Calculated properties

[PBEsol+D3(BJ)] Be4ZnCdSe6 (space group P1): volume = 18.7 Å³ per atom
[PBE0] Ca3SeO6 (space group #148): volume = 12.1 Å³ per atom
[PBEsol] CoPdNi4 (space group #156), uniaxial strain ∥ [11-20]: +1.2%: volume = 11.3 Å³ per atom
[PBEsol] BaTiP2S8 (space group P-3): volume = 21.1 Å³ per atom
[MACE-MPA-0 (machine-learned potential)] Ca8CdPd3 (space group #89): volume = 29.6 Å³ per atom
[PBEsol] Ti (space group #223): volume = 16.7 Å³ per atom; vs observed: Ti (P63/mmc): volume 17.66 Å³/atom (diffraction)
[MACE-MPA-0 (machine-learned potential)] Ca4AuGa (space group #123): volume = 30.3 Å³ per atom
[optPBE-vdW] ZrTi2Ru (space group #99): volume = 17.4 Å³ per atom
[MACE-MPA-0 (machine-learned potential)] InSbS3 (space group #62): volume = 25.9 Å³ per atom
[HSE06] Zr2S (space group #194): volume = 20.1 Å³ per atom
[PBEsol+D3(BJ)] Ag2ZnGeSe4 (space group #82): volume = 23.4 Å³ per atom
[PBEsol] Sn3PbTe4 (space group Pm-3m): volume = 31.6 Å³ per atom
[PBEsol] ordered Hf0.5Ti0.5Ge2 (space group #38), under biaxial strain of -2.4% in the (001) plane: volume = 16.1 Å³ per atom
[PBEsol] Y6Pd2LiHg3 (space group #107): volume = 23.2 Å³ per atom
[r²SCAN] Cd4SSe2Te (space group P-4m2): volume = 29.4 Å³ per atom
[PET-OMat-S (machine-learned potential)] TiTa2Ru (space group F-43m), at 9 GPa: volume = 15.7 Å³ per atom
[PET-MAD-S 1.6 (machine-learned potential)] cubic SnTe, uniaxial strain ∥ [110]: +2%: volume = 32.8 Å³ per atom; vs observed: unstrained SnTe (Fm-3m): volume 31.55 Å³/atom (diffraction)
[r2SCAN-L] B2 IrAl (space group #221), under biaxial strain of +2.25% in the (110) plane: volume = 13.9 Å³ per atom
[PBEsol] NaAgCdSiO4 (space group I-4): volume = 13.7 Å³ per atom
[MACE-MPA-0+D3(BJ) (machine-learned potential)] ordered LiZnAs0.25P0.75 (space group #8): volume = 15.0 Å³ per atom
[MACE-MPA-0 (machine-learned potential)] HfSe (space group #194): volume = 19.4 Å³ per atom
[optB86b-vdW] V5RuGe2 (space group #115): volume = 13.1 Å³ per atom
[PBEsol] Na4AuBr3 (space group #65): volume = 26.1 Å³ per atom
[PET-OMAD-S (machine-learned potential)] HfTi2Ru3 (space group #123): volume = 14.9 Å³ per atom
[r2SCAN+D3(BJ)+SOC] InGa2Al3Sb6 (space group #156), at 3 gigapascals: volume = 28.3 Å³ per atom
[HSE06] Mn2NiPt9 (space group #164) (remark: doubtful): volume = 14.9 Å³ per atom
[vdW-DF-C09] Pt5Cd (space group #123): volume = 15.6 Å³ per atom
[BLYP] Sc3Ni2Zn (space group #123): volume = 17.1 Å³ per atom
[r²SCAN] RhAsSe (space group #198): volume = 17.7 Å³ per atom
[vdW-DF2] Hf4N4At3Br (space group Fmm2): volume = 26.4 Å³ per atom
[MACE-MPA-0 (machine-learned potential)] Ti3Ta3C2N4 (space group #156): volume = 10.3 Å³ per atom
[PET-OMat-S (machine-learned potential)] HfW2Si6 (space group #21): volume = 14.4 Å³ per atom